- BeMg2Te2Se (space group No. 8): PBEsol mean atomic volume 27 Å3/atom
- MgCu2SiS2Te2 (space group Fmm2): HSE06 mean atomic volume 23 Å3/atom
- Zr2GaN (space group No. 166): WC mean atomic volume 16 Å3/atom
- LiCrSe2 (space group P-3m1): r2SCAN mean atomic volume 18 Å3/atom
- PtAl2In2Ga (space group No. 115): HISS mean atomic volume 20 Å3/atom
- Na2SnICl3 (space group Amm2): HSE06 mean atomic volume 30 Å3/atom
- Ag2Te2S (space group No. 12): PBEsol mean atomic volume 26 Å3/atom
- Fe3WB4 (space group Pc): MACE-MPA-0 (machine-learned potential) mean atomic volume 9 Å3/atom
- Ba4SrZn5 (space group P4/mmm): LDA mean atomic volume 29 Å3/atom
- RbSrSb (space group No. 129): HSE06 mean atomic volume 46 Å3/atom
- KAgF3 (space group No. 140): LDA mean atomic volume 15 Å3/atom [measured: KAgF3 (Cmmm): volume = 16.10 Å³/atom (diffraction)]
- YNi4InAl2 (space group C2/m): HSE06 mean atomic volume 15 Å3/atom